Computed values

* B2 MgAg (Pm-3m, No. 221), (001) biaxial strain, ε = +1.5%: PBEsol (remark: doubtful: the k-mesh, or the interpolation on it, may be too coarse; without LO-TO splitting) highest zone-center phonon 206 cm-1
* hcp Cd, (10-10) biaxial strain, ε = +1.5%: RPBE+D3 (remark: doubtful) density of states within about 0.2 eV of the Fermi level 0.315 states/eV per atom, energy relative to the unstrained cell 1.696 meV/atom
* ordered In0.5Al0.5N (R-3m, No. 166): LDA theoretical band gap 1.85 eV [expt.: In0.5Al0.5N (alloy, wurtzite, P63mc): optical gap = 2.56 eV (film, sputtered on sapphire, degenerate n-type 10^20-10^21 cm-3, Burstein-Moss shifted)]
* B6 Ta2 V1 (R-3m, No. 166): RPBE density of states within about 0.4 eV of the Fermi level 0.391 states/eV per atom
* Pd1 S1 (P42/mmc, No. 131): PBE (remark: doubtful: it includes the strain energy of another functional's geometry) formation energy -0.36 eV/atom [expt.: Pd1 S1 (P42/m): formation enthalpy = -75 kJ/mol, or -0.389 eV/atom]
* NaCl-type SrS, uniaxially strained by +1.2% along [111]: r²SCAN hole mass (harmonic mean over directions) 0.547 m_e
* rock-salt CaO, (001) biaxial strain, ε = +3.6%: GW (G0W0 from LDA) theoretical smallest direct gap 6.280 eV [expt.: unstrained CaO (Fm-3m): smallest direct gap = 7.08 eV (assigned to Γ though others put the least direct gap at X, at an unstated temperature)]
* C2 Ta1 Ti1 V1 (R3m, No. 160): PBEsol (remark: without LO-TO splitting) highest zone-center phonon 684 cm-1
* B1 Ga1 P1 Sb1 (P3m1, No. 156), (0001) biaxial strain, ε = +1%: PBEsol hole mass (harmonic mean over directions) 0.227 m_e, energy relative to the unstrained cell 2.698 meV/atom, mean in-plane stress, positive in tension 2.256 GPa
* half-Heusler TiNiSn (F-43m, No. 216): PET-OMat-S (machine-learned potential) mean lattice thermal conductivity at 300 K 14.28 W/(m K), mean lattice thermal conductivity at 300 K with a single isotope of each element 14.93 W/(m K) [expt.: thermal conductivity = 8 W/(m K) (half-Heusler, 298 K, total, approximate, steady state)]
* rock-salt CaSe (Fm-3m): LDA hole mass (harmonic mean over directions) 0.355 m_e, shear modulus (Hill average) 37.86 GPa, Young's modulus (Hill average) 93.14 GPa, elastic constant C11 133.4 GPa, elastic constant C12 19.53 GPa, elastic constant C44 28.65 GPa
* C (Fd-3m), +2% biaxial strain in the (001) plane: PET-MAD-S 1.6 (machine-learned potential) volume 5.8 Å³/atom [expt.: unstrained C (Fd-3m): volume = 5.67 Å³/atom (283 K, diffraction)]
* hcp Y: PBEsol density of states within about 0.2 eV of the Fermi level 1.948 states/eV per atom, mean Fermi velocity 2.588 10⁵ m/s, shear modulus (Hill average) 26.68 GPa, Young's modulus (Hill average) 66.18 GPa, elastic constant C11 77.17 GPa, elastic constant C12 23.93 GPa [expt.: shear modulus = 25.5 GPa (α), Young's modulus = 66 GPa, C11 = 77.9 GPa (hcp, single crystal, 300 K), C12 = 28.5 GPa (hcp, single crystal, 350 K)]
* zircon-type HfSiO4, under 12 GPa: HSE06@PBE theoretical smallest direct gap 8.117 eV
* rock-salt ScS, uniaxially strained by +1.6% along [001]: optB86b-vdW resistivity times mean free path, ρλ (in the basal plane) 8.369 10⁻¹⁶ Ω m², resistivity times mean free path, ρλ (along c) 8.660 10⁻¹⁶ Ω m²
* Cl1 Rb1 (R-3m, No. 166): PBE theoretical band gap 4.70 eV [expt.: Cl1 Rb1 (NaCl structure, Fm-3m): band gap = 8.35 eV]